Cd2SiGeO6 in R-3 (R-3 order with 100% unlike pairs) was studied in vdW-DF3-opt2 (remark: doubtful: it includes the strain energy of another functional's geometry), where its total-energy difference E − E(ordered R3) equals 0.675 meV/atom.
ordered InP0.5As0.5 in R-3m, #166 was studied in sX-LDA, where its theoretical direct band gap equals 0.513 eV.
Within GGA-PBEsol, KLaHf2O6 in Amm2, #38 (initial space group Cm) is found to have an atomic volume of 13.6 A^3/atom.
Within HSE06+D3(BJ), C7H5Br2NO2 in P-1, #2 is found to have a theoretical energy band gap of 3.76 eV.
Within r2SCAN meta-GGA, CsRbReO4 in I-4, #82 is found to have an elastic constant C44 of 0.41 GPa and a Poisson's ratio (Voigt–Reuss–Hill average) of 0.444.
Within r2SCAN meta-GGA, Zr2NbW8 in C2/m, #12 (at a pressure of 6 GPa) is found to have a length of lattice vector a of 16.43 Å, a lattice parameter b of 3.191 Å, a lattice parameter c of 7.217 Å, a theoretical density of 15.90 g/cc, an average nearest-neighbour interatomic distance of 2.729 Å and a mean Zr-site bond distance (CN = 14) of 3.004 Å.
Within rMS-RPBEl, marcasite-type NiSe2 is found to have an atomic volume of 17.8 A^3/atom. Experiment gives NiSe2 (Pa-3) a volume of 17.67 Å³/atom (diffraction).
Within SevenNet-l3i5 (machine-learned potential), NiPtAg4Cu10 in Pm (+3% uniaxial strain along [001]) is found to have an atomic volume of 13.9 A^3/atom.
Within r2SCAN+rVV10, Pt3SSe3Te2 in Cm, #8 (remark: doubtful: it includes the strain energy of another functional's geometry) is found to have a ΔE_f of -0.42 eV/atom.
Within ADP (force field), Nb is found to have an isotropic aggregate V_P of 5.062 km s⁻¹, a polycrystalline shear wave velocity of 2.453 km s⁻¹ and a Debye characteristic temperature from elastic data of 314.7 K. In experiments on Nb (Im-3m), the longitudinal speed of sound is 4.92 km/s (polycrystal, 293 K), the transverse speed of sound is 2.1 km/s (bcc) and the Debye temperature is 275 K (bcc, calorimetric, approximate).
Within r2SCAN meta-GGA, InGa3NSb3 in P3m1, #156 is found to have a ΔE_f of 0.11 eV/atom.
Sc2TiN3 in Cmcm, #63 was studied in GGA-PBEsol, where its ΔE_f equals -2.02 eV/atom.
Within r2SCAN-L, Zr3TiO8 in P-43m (remark: doubtful) is found to have an average electron effective mass of 2.87 m0.
ScInTe3 in Cmc21, #36 (-4.5% uniaxial deformation along [100], cell otherwise fixed) was studied in HSE06+D3, where its theoretical direct band gap equals 1.179 eV, its elastic strain energy equals 14.23 meV/atom and its uniaxial stress σ (positive in tension) equals -3.061 GPa.
Within BEEF-vdW, LiNbPt2 in P4/mmm is found to have an atomic volume of 14.9 A^3/atom.
ScPd5Sb in P4/mmm, #123 was studied in DFT-LDA (remark: doubtful: it includes the strain energy of another functional's geometry), where its ΔE_f equals -0.66 eV/atom.